DFT results

TiBr2I2 (Cmmm) was studied in rev-vdW-DF2, where its volume equals 31.9 Å³ per atom.
Fr3NaBrCl3 (Amm2) was studied in DFT (PBEsol), where its volume equals 39.4 Å³ per atom.
W2Nb3Ni (Pmmm) was studied in r2SCAN meta-GGA, where its volume equals 16.3 Å³ per atom.
KTi2NbO6 (C2/m) was studied in r2SCAN meta-GGA, where its volume equals 12.9 Å³ per atom.
Within MACE-MPA-0 (machine-learned potential), Cs2Te3 (Cmc2_1) (ε_[100] = +1%, uniaxial) is found to have a volume of 49.7 Å³ per atom.
Within r2SCAN meta-GGA, TaW7 (C2/m) (+0.8% uniaxial strain along [100]) is found to have a volume of 16.2 Å³ per atom.
Sc2Ge2S7 (C2/m) was studied in r2SCAN meta-GGA, where its volume equals 23.3 Å³ per atom.
Within HISS, Al2TaC2 (Immm) (under 4.5 GPa) is found to have a volume of 11.5 Å³ per atom.
FeCo4Cu8 (C2/m) (under 8 GPa) was studied in CHGNet 0.3.0 (machine-learned potential), where its volume equals 11.1 Å³ per atom.
Within MACE-MPA-0+D3(BJ) (machine-learned potential), NaLi2Rh3Se6 (R-3) is found to have a volume of 18.5 Å³ per atom.
Within r2SCAN meta-GGA, BeMn4Se3Te2 (Imm2) (remark: not the ground state) is found to have a volume of 26.4 Å³ per atom.
RuAu7 (I4/mmm) was studied in DFT (PBEsol), where its volume equals 16.6 Å³ per atom.
Within DFT (PBEsol), Pb4S3Te (C2/m) (ε_[100] = -0.75%, uniaxial) is found to have a volume of 27.4 Å³ per atom.
Within LAK, TiAgNiGa (F-43m) is found to have a volume of 15.1 Å³ per atom.
Si5C2Ge3 (R3m) was studied in r2SCAN meta-GGA, where its volume equals 16.6 Å³ per atom.
Cu2Au6In (Immm) was studied in SOGGA11 (remark: doubtful: it relaxed to a cell whose proportions differ from the given one's by over 8%), where its volume equals 16.9 Å³ per atom.
Within DFT (PBEsol), columbite-type tin(IV) oxide (ε_[001] = -2.4%, uniaxial) is found to have a volume of 11.9 Å³ per atom. Experiment gives unstrained SnO2 (P42/mnm) a volume of 11.91 Å³/atom (diffraction).
trinickel silicide (Pm-3m) (biaxially strained by -1% in the (110) plane) was studied in DFT (PBEsol), where its volume equals 10.2 Å³ per atom.
RbCaSbBr6 (P312) was studied in DFT-LDA (remark: doubtful: it relaxed to a cell whose proportions differ from the given one's by over 8%), where its volume equals 34.9 Å³ per atom.
Si3GeO8 (Immm) was studied in PET-OMat-S (machine-learned potential), where its volume equals 8.5 Å³ per atom.
Within PET-OMat-S (machine-learned potential), Ba2Ag6In (P-3m1) is found to have a volume of 25.9 Å³ per atom.
As4Te2S (R-3m) was studied in r2SCAN+D3(BJ)-ATM, where its volume equals 24.8 Å³ per atom.
Within DFT (PBEsol), Fe2Ru9Cu (P4/mmm) (biaxially strained by +0.75% in the (001) plane) is found to have a volume of 12.8 Å³ per atom.
orthorhombic CsPbBr3 (Pnma) (-1.5% biaxial strain in the (010) plane) was studied in r2SCAN meta-GGA, where its volume equals 37.8 Å³ per atom. In the lab, unstrained CsPbBr3 (Pnma) shows a volume of 39.83 Å³/atom (diffraction).